Computed values

Calculations on K2NiO2 [I4/mmm] with r²SCAN yield a largest atomic moment of 1.29 μB, a magnetisation of 0.00 T and a lead of parallel spins over the best other order of -7.6 meV per magnetic atom.

With r²SCAN, we obtain for Fe2(BO3)(CO3) [R32] a largest atomic moment of 3.66 μB and a magnetisation of 0.00 T.

With r²SCAN, we obtain for cobalt(III) phosphate (CoPO4) [I-4] a largest atomic moment of 2.83 μB, a magnetisation of 0.00 T and a lead of parallel spins over the best other order of -30 meV per magnetic atom. When CoPO4 (Pnma) is measured, the ordered moment is 3.1 μB (for Co, neutron powder diffraction).

Calculations on CsWCl5 [C2/m] with r2SCAN+rVV10 yield a largest atomic moment of 1.11 μB, a magnetisation of 0.00 T and a lead of parallel spins over the best other order of -64 meV per magnetic atom.

Calculations on Cs2KU2Si4O14 [Cmmm] with r²SCAN (remark: the magnetic order is undecided) yield a largest atomic moment of 1.25 μB, a magnetisation of 0.09 T and a size of the spin polarisation at Fermi level of 100 %.

Calculations on Ba2Cr5O10 [C2/m] with r²SCAN (remark: the magnetic order is undecided) yield a largest atomic moment of 2.36 μB, a magnetisation of 0.40 T, a size of the spin polarisation at Fermi level of 100 % and a lead of parallel spins over the best other order of -7 meV per magnetic atom.

With GGA-PBE, we obtain for GdMg4 [R-3m] a largest atomic moment of 7.21 μB, a magnetisation of 0.00 T, a size of the spin polarisation at Fermi level of 0.0 % and a lead of parallel spins over the best other order of -11 meV per magnetic atom.

Calculations on inverse Heusler Fe2CoGe with GGA-PBE yield a largest atomic moment of 2.67 μB, a magnetisation of 1.28 T, a size of the spin polarisation at Fermi level of 32 % and a lead of parallel spins over the best other order of 111 meV per magnetic atom. As measured, Fe2CoGe (F-43m) has a saturation moment per atom of 1.35 μB (polycrystal, 5 K, SQUID magnetometry at 5 T).

With r2SCAN+U, we obtain for AgMnF3 [Cmcm] a largest atomic moment of 4.22 μB, a magnetisation of 0.00 T and a lead of parallel spins over the best other order of -9 meV per magnetic atom.

Calculations on Eu3Al2P4 [C2/c] with r²SCAN yield a largest atomic moment of 6.82 μB, a magnetisation of 1.16 T, a size of the spin polarisation at Fermi level of 100 % and a lead of parallel spins over the best other order of 10 meV per magnetic atom.

With r2SCAN+U, we obtain for β-titanium trichloride a largest atomic moment of 0.75 μB, a magnetisation of 0.00 T and a lead of parallel spins over the best other order of -172 meV per magnetic atom.

Calculations on UPd2Ga [Pnma] with r²SCAN yield a largest atomic moment of 2.47 μB, a magnetisation of 0.00 T, a size of the spin polarisation at Fermi level of 0.0 % and a lead of parallel spins over the best other order of -7 meV per magnetic atom.

With r²SCAN, we obtain for manganese ditelluride (MnTe2) [I41/amd] a largest atomic moment of 3.88 μB, a magnetisation of 0.46 T, a size of the spin polarisation at Fermi level of 30 % and a lead of parallel spins over the best other order of 16 meV per magnetic atom. In experiments on MnTe2 (cubic, Pa-3), the ordered moment is 5 μB (for Mn, 4.2 K).

With r2SCAN+U+rVV10, we obtain for SrCrF4 [I4/mcm] (remark: the magnetic order is undecided) a largest atomic moment of 3.06 μB, a magnetisation of 0.54 T and a lead of parallel spins over the best other order of 0.0 meV per magnetic atom.

With GGA-PBE, we obtain for LaCrSe3 [Pnma] a largest atomic moment of 2.76 μB, a magnetisation of 0.00 T and a lead of parallel spins over the best other order of -12 meV per magnetic atom.

Calculations on Fe4(PO4)3(OH)3 [C2/c] with r2SCAN+U yield a largest atomic moment of 3.97 μB, a magnetisation of 0.00 T and a lead of parallel spins over the best other order of -54 meV per magnetic atom.

Calculations on FePSe3 [R-3] with r2SCAN+rVV10 yield a largest atomic moment of 3.43 μB and a magnetisation of 0.00 T. Experimentally, it has an ordered moment of 4.9 μB (for Fe, at 15 K, by neutron diffraction, on a powder).

With r²SCAN, we obtain for Y3Mn5Fe [P1] a largest atomic moment of 3.89 μB, a magnetisation of 0.14 T, a size of the spin polarisation at Fermi level of 9 % and a lead of parallel spins over the best other order of -191 meV per magnetic atom.

With r²SCAN, we obtain for Ca2MnAlO5 [Ima2] a largest atomic moment of 3.28 μB, a magnetisation of 0.43 T, a size of the spin polarisation at Fermi level of 100 % and a lead of parallel spins over the best other order of 2 meV per magnetic atom.

Calculations on CsGdPt6B2 [P6/mmm] with r²SCAN yield a largest atomic moment of 7.04 μB, a magnetisation of 0.00 T, a size of the spin polarisation at Fermi level of 0.0 % and a lead of parallel spins over the best other order of -1 meV per magnetic atom.

With r²SCAN, we obtain for U2FeP2 [P63/mmc] (remark: the magnetic order is undecided) a largest atomic moment of 2.09 μB, a magnetisation of 0.00 T and a size of the spin polarisation at Fermi level of 0.0 %.

Calculations on GdMgTl2 [Fm-3m] with LDA yield a largest atomic moment of 6.85 μB, a magnetisation of 0.00 T, a size of the spin polarisation at Fermi level of 0.0 % and a lead of parallel spins over the best other order of -6 meV per magnetic atom.

With r²SCAN, we obtain for TiCrAs [I4/mmm] a largest atomic moment of 2.70 μB, a magnetisation of 0.00 T, a size of the spin polarisation at Fermi level of 0.0 % and a lead of parallel spins over the best other order of -229.6 meV per magnetic atom.

Calculations on GdPd2Cd6 [R-3] with GGA-PBE yield a largest atomic moment of 6.96 μB, a magnetisation of 0.44 T, a size of the spin polarisation at Fermi level of 7 % and a lead of parallel spins over the best other order of 5 meV per magnetic atom.

Calculations on BaCrHO2 [Cmcm] with GGA-PBE yield a largest atomic moment of 1.91 μB, a magnetisation of 0.00 T and a lead of parallel spins over the best other order of -317 meV per magnetic atom.

Calculations on Tb2CuGe4O12 [P-1] with GGA-PBE (remark: 4f moments left out) yield a largest atomic moment of 0.63 μB, a magnetisation of 0.00 T and a lead of parallel spins over the best other order of -1 meV per magnetic atom.

With r2SCAN+U, we obtain for Li6CuFe2O10 [P-1] (remark: the magnetic order is undecided) a largest atomic moment of 2.54 μB, a magnetisation of 0.49 T, a size of the spin polarisation at Fermi level of 100 % and a lead of parallel spins over the best other order of 2 meV per magnetic atom.

Calculations on K2NiF4-type potassium tetrafluoromanganate(II) with r2SCAN+U yield a largest atomic moment of 4.22 μB, a magnetisation of 0.00 T and a lead of parallel spins over the best other order of -25 meV per magnetic atom. As measured, it has an ordered moment of 4.5 μB (tetragonal, for Mn, neutron diffraction).

With r2SCAN+U, we obtain for Mn5O2(BO3)2 [C2] a largest atomic moment of 4.10 μB, a magnetisation of 0.00 T and a lead of parallel spins over the best other order of -74 meV per magnetic atom.

Calculations on trirutile-type manganese antimonate with PBE+U yield a largest atomic moment of 4.19 μB, a magnetisation of 0.00 T, a size of the spin polarisation at Fermi level of 0.0 % and a lead of parallel spins over the best other order of -6 meV per magnetic atom. As measured, MnSb2O6 (P321) has an ordered moment of 4.12 μB (for Mn, 6 K, neutron powder diffraction). As measured, MnSb2O6 (trigonal chiral layered, P321) has a saturation moment per atom of 0.5444 μB (powder, in a saturating field, 2.4 K, pulsed-field magnetisation).

Calculations on Cu2MgO4 [R-3m] with r2SCAN+rVV10 yield a largest atomic moment of 0.93 μB, a magnetisation of 0.00 T and a lead of parallel spins over the best other order of -13.3 meV per magnetic atom.

Calculations on K2PbNi2(CN)4 [I4/mmm] with r²SCAN (remark: the magnetic order is undecided) yield a largest atomic moment of 0.05 μB, a magnetisation of 0.00 T, a size of the spin polarisation at Fermi level of 11 % and a lead of parallel spins over the best other order of 1 meV per magnetic atom.